First-principles data

crystal; symmetry; case; method; remark; result; measured
ScSbTe3; R3m, #160; -; an independent-particle absorption spectrum (r²SCAN, shifted to HSE06's gap); -; "computed offset of the absorption edge above Eg 0.35 eV; optical birefringence at 589 nm 0.090; RI at 589 nm 4.63"; -
Hg2GeSe4; I-4, #82; -; ensemble Monte Carlo (on r²SCAN's valleys corrected by HSE06); -; "mean electron velocity over the first 50 nm of travel (E = 20 kV/cm) 1.25 10⁷ cm/s; v_drift (electrons, F = 20 kV/cm) 1.391 10⁷ cm/s"; -
aluminium sulfide; R-3c, #167; -; a model fitted to full electron-phonon transport (PBEsol, on bands fitted to HSE06's); -; p-type PF_max 16 μW/(cm K²); -
Sc2ZrO5; Cmc21; temperature: 300; Boltzmann equation in PET-MAD, on a structure that the potential relaxed and DFT didn't; -; "MLIP-BTE fraction of phonon thermal conductivity arising from intermode tunneling at 300 K 5.42 %; MLIP-BTE ratio of four-phonon to total scattering for heat-conducting modes at T = 300 K 7.7 %; phonon mean-free-path at a normalised accumulated thermal conductivity of 0.5 at 300 K (Peierls–Boltzmann equation, ML interatomic potential) 51.1 nm; lattice thermal conductivity κa at 300 K (Boltzmann transport, ML potential) 12.34 W/(m K); b-axis lattice thermal conductivity at 300 K (machine-learned interatomic potential, phonon BTE) 8.29 W/(m K); MLIP-based BTE lattice thermal conductivity along c at 300 K 10.11 W/(m K)"; -
Dy6Fe2In; Immm, #71; -; DFT (r2SCAN); -; "ρ 8.61 g/cm³; total density of states (TDOS) at EF 0.76 per eV per atom"; -
14H-silicon carbide; -; -; DFT (r2SCAN); -; average volume per atom 10.3 Å³/atom; volume = 10.35 Å³/atom (diffraction)
Zn3In2Te6; Cm, #8; -; DFT (r2SCAN); -; "ρ 5.58 g/cm³; decomposition energy (negative if stable) 14 meV per atom; energy of cohesion 2.59 eV atom⁻¹"; -
Ti6C5(131) surface; C2/m, #12; -; DFT (r2SCAN); -; γ_surf 1.99 J/m^2; -
Tl3IrCl6; P2_1/c, #14; -; r²SCAN+rVV10; -; "electron effective mass for density of states calculations 0.78 m₀; DOS effective mass md* for holes 3.07 m₀; smallest splitting between the lowest and next conduction bands near the conduction band minimum 0.11 eV; smallest principal value of the conduction-band effective mass tensor 0.52 m₀; largest principal value of the conduction-band effective mass tensor 1.50 m₀; abs(Ec↑ − Ec↓) 0.00 eV"; -
LaAgOSe; P4/nmm, #129; -; phonons at Γ and the response to a field (r²SCAN); -; "εs (AMSET input) 21.8; effective polar-optical-phonon (POP) energy 32 meV"; -
Cr3Si-type V3As; -; -; DFT (r2SCAN); -; "plasma frequency anisotropy ωp,mid/ωp,max along the principal axes 1; planar-surface αs 37 %; visible light transmission (VLT) at 10 nm film thickness 12 %; −ε1/ε2 at 633 nm 0.00; spectral reflectance at 633 nm 63 %; reflectance difference between polarizations at 633 nm 0 points"; -
cobalt digermanide(201) surface; Cmce, #64; no spin; DFT (r2SCAN); -; γ_surf 1.21 J/m^2; -
CdZnGe2P4; I-4, #82; temperature: 600, bands: hse06, doping: 20; Boltzmann transport at a constant relaxation time (r²SCAN's bands fitted to HSE06's, with spin-orbit coupling); -; "p-type Seebeck coefficient S (CRTA, p = 10²⁰ cm⁻³, T = 600 K) 235 uV/K; conductivity effective mass at a hole concentration of 10²⁰ cm⁻³ and 600 K 0.52 m₀; complexity factor (p-type, 10²⁰ carriers/cm³, 600 K) 4.4; (S²σ)_max for hole doping (CRTA, τ = 10 fs, T = 600 K) 41.9 μW/(cm K²); (S²σ)_max for hole doping along the highest-PF axis (CRTA, τ = 10 fs, T = 600 K) 44.2 μW/(cm K²); peak σS² along the most favourable axis relative to σS² along the least favourable axis at equal p-type doping (600 K) 1.1"; -
AlSe; R-3m; -; HSE06+D3; -; computed energy gap 1.64 eV; -
BaIn; Cmcm, #63; -; r²SCAN+rVV10; -; net spin moment 0.00 μB/atom; -
YPt8P2; C2/m; -; DFT-PBEsol; -; "phonon-limited electrical resistivity at 300 K in the lowest-resistivity direction 24.96 μΩ cm; electrical resistivity anisotropy ratio (max/min) 1.94; resistivity due to phonon scattering at 77 K, calculated with Ziman's formula 6.24 μΩ cm; temperature coefficient of the phonon-limited resistivity at 300 K 0.351 % per K; Drude relaxation time at 300 K 12.0 fs; ħω_p (PBEsol) 3.61 eV"; -
InGaTeO6; P321, #150; -; hybrid DFT (HSE06); -; computed energy gap 3.55 eV; -
AgMnO2; C2/m, #12; -; r²SCAN+U; without scattering by spins; "lattice thermal conductivity along the a axis at 300 K from the Boltzmann transport equation with r2SCAN+U 9.09 W/(m K); b-axis κL at 300 K from the phonon BTE with r2SCAN+U 33.12 W/(m K); phonon thermal conductivity in the c direction at 300 K from the BTE with r2SCAN+U force constants 26.58 W/(m K); lattice thermal conductivity along the most conductive direction at 300 K (BTE, r2SCAN+U) 33.12 W/(m K); r2SCAN+U BTE mean phonon thermal conductivity at 300 K neglecting phonon-isotope scattering 23.31 W/(m K)"; -
Ca3MgSe4(021) surface; Cmmm, #65; -; DFT (r2SCAN); -; VBM depth below vacuum 5.10 eV; -
Ti3Al2(110) surface; I4/mmm, #139; -; DFT (r2SCAN); -; γ_surf 1.77 J/m^2; -
Ag2HgSiSeS3; Cm; gap: HSE06, wavelength: 589, thickness: 500; r²SCAN with independent particles and HSE06's gap; -; "polarization anisotropy of the absorption onset 0.38 eV; abs. coeff. (589 nm) 3.86 per μm; theoretical maximum solar cell efficiency for a film 500 nm thick 23.4 %; ε∞ (IPA) 6.67"; -
monoclinic wolframite-type CuWO4; P2/c; -; Boltzmann equation in r²SCAN+U; -; "r2SCAN+U coherence fraction κC/(κP + κC) at 300 K 4.85 %; r2SCAN+U average phonon linewidth-to-frequency ratio at 300 K 1.8 %"; -
Ba2IrAu; P-3m1, #164; -; DFT (r2SCAN); -; average volume per atom 31.2 Å³/atom; -
CaPr2Sn2; P4/mbm; -; DFT (r2SCAN); -; average volume per atom 31.6 Å³/atom; -
Sc2MoO6; P42/mnm; -; r²SCAN+U; -; computed energy gap 2.16 eV; -
Mg2HgZnSe4; I-42m; (114) surface; r²SCAN+rVV10; -; γ_surf 0.60 J/m^2; -
Bi(N3)3; P-1; -; r²SCAN+rVV10 with the gap of HSE06, with independent particles; -; "largest principal refractive index in the long-wavelength limit 2.45; single-oscillator energy E0 5.8 eV"; -
Cu3MgFe2O8; C2/m, #12; -; r²SCANh; -; computed energy gap 0.33 eV; -
MoSi2-type FeAl2; I4/mmm; -; DFT (r2SCAN); -; average volume per atom 12.7 Å³/atom; -
BiTaO4; Pnna; -; an independent-particle absorption spectrum (r²SCAN, shifted to HSE06's gap); -; "computed offset of the absorption edge above Eg 0.31 eV; optical birefringence at 589 nm 0.037; RI at 589 nm 2.29"; -
Li4Mg3Bi; Im-3m, #229; -; r²SCAN+rVV10; -; "elastic shear modulus 21 GPa; Young's modulus E 51 GPa"; -
YInSe3; Cmc2_1, #36; -; HSE06+D3; -; computed energy gap 1.62 eV; -